DFT results

## orthorhombic Bi2O2S (space group #64)
HSE results
calculated energy band gap: 1.58 eV

## cubic NiGeSe (space group #198)
GGA-PBE results
calculated energy band gap: 0.00 eV

## rhombohedral PH3 (space group #160)
HSE results
calculated energy band gap: 4.87 eV

## tetragonal Ba3MgON2 (space group #123)
HSE results
calculated energy band gap: 0.84 eV

## rhombohedral Cs2KScCl6 (space group #146)
HSE results
calculated energy band gap: 5.75 eV

## CuSiS (space group P-3m1)
r²SCAN results
calculated energy band gap: 0.00 eV

## rhombohedral CdNiF6 (space group #148)
r2SCAN+rVV10 results
calculated energy band gap: 2.33 eV

## tetragonal ZrNi2ZnBi2 (space group #115)
r²SCAN results
calculated energy band gap: 0.00 eV

## rhombohedral GeSbO3Br (space group #160)
HSE results
calculated energy band gap: 4.97 eV

## hexagonal Cs2MoO4 (space group #186)
GGA-PBE results
calculated energy band gap: 4.45 eV

## orthorhombic SrAg2SiS4 (space group #23)
HSE results
calculated energy band gap: 1.71 eV
observed: SrAg2SiS4 (tetragonal Ag2BaGeS4 type, I-42m): band gap 2.08 eV (powder, diffuse reflectance)

## cubic Ra2LuNbO6 (space group #225)
HSE results
calculated energy band gap: 4.52 eV

## triclinic Na3Fe5Mo2O10 (space group #2)
r2SCAN+U results
calculated energy band gap: 1.30 eV

## hexagonal Ba2Mn2Sb2O (space group #194)
GGA-PBE results
calculated energy band gap: 0.57 eV
observed: band gap 0.59 eV (single crystal, transport gap)

## Cs4CoSiO6 (space group Amm2)
r2SCAN+U results
calculated energy band gap: 1.50 eV

## ZnCrF5 (space group C2/c)
r²SCAN results
calculated energy band gap: 3.00 eV